Simulation summary

Task: estimate the r²SCAN+D4 result for MoNICl2 (#2).
Answer: total magnetic moment per atom 0.00 Bohr magnetons per atom

Q: What does GGA-PBE give for PtBaGe (#109)?
A: The V/N is 26.5 A^3/atom.
Measurements on PtBaGe (P213) find a volume of 25.59 Å³/atom (diffraction).

Q: What does HSE give for Au3Cs3Sb2 (#66)?
A: The calculated smallest direct band-gap energy Eg,dir is 1.70 eV.

Q: What does HSE give for NaLiH2S2O8 (#1)?
A: The calculated smallest direct band-gap energy Eg,dir is 7.80 eV.

Task: estimate the HSE result for SrSiS3 (#19).
Answer: calculated energy band gap 4.21 eV

Q: What does r²SCAN give for TaTiN3 (#62)?
A: The enthalpy of formation is -1.27 eV per atom.

Task: estimate the r²SCAN+rVV10 result for Cs2MgBr4 (Pnma).
Answer: enthalpy of formation -1.93 eV per atom

Task: estimate the r²SCAN+U+rVV10 result for CrMn2BrCl5 (#1).
Answer: enthalpy of formation -1.46 eV per atom

Task: estimate the r²SCAN result for PaCl4 (#141).
Answer: V/N 27.0 A^3/atom
When it is measured, the volume is 26.25 Å³/atom (diffraction).

Q: What does r²SCAN give for VBeMgN3 (#9)?
A: The enthalpy of formation is -1.06 eV per atom.

Task: estimate the r²SCAN+U+rVV10 result for MnNiBr4 (#18).
Answer: signed distance to the hull of all other phases (positive above) 70 meV per atom

Q: What does DFT-LDA give for Cs2HfF6 (R-3)?
A: The total magnetic moment per atom is 0.00 Bohr magnetons per atom.